Calculated properties

Crystal	Space group	System	Theory	Result	experiment
Mg2ZnO3	P-6m2	+2% biaxial strain in the (0001) plane, other dimensions held	evGW@r²SCAN	theoretical smallest direct gap 5.271 eV	-
Cs2HgS2	I4/mmm	-	r²SCANh	theoretical smallest direct gap 3.065 eV	-
chalcopyrite cadmium silicon arsenide	-	-	HSE	theoretical smallest direct gap 1.424 eV	band gap 1.55 eV
Na4Cu2PSb	Amm2, #38	-	HSE12s	theoretical smallest direct gap 1.363 eV; hole mass (harmonic mean over directions) 0.545 m_e	-
In2Al2P3As	P-4m2, #115	uniaxial strain ∥ [110]: +1.5%	GLLB-SC	theoretical smallest direct gap 2.047 eV	-
MgZn5O6	P31m, #157	-	mBJ	theoretical smallest direct gap 2.994 eV	-
AlP (aluminum phosphide)	P42/mnm, #136	-	HSE	theoretical smallest direct gap 2.585 eV	AlP (cubic, F-43m): smallest direct gap 3.6 eV (4.2 K, at Γ point)
Be2SSe	P-4m2, #115	under 3 GPa pressure	HSE	theoretical smallest direct gap 3.552 eV	-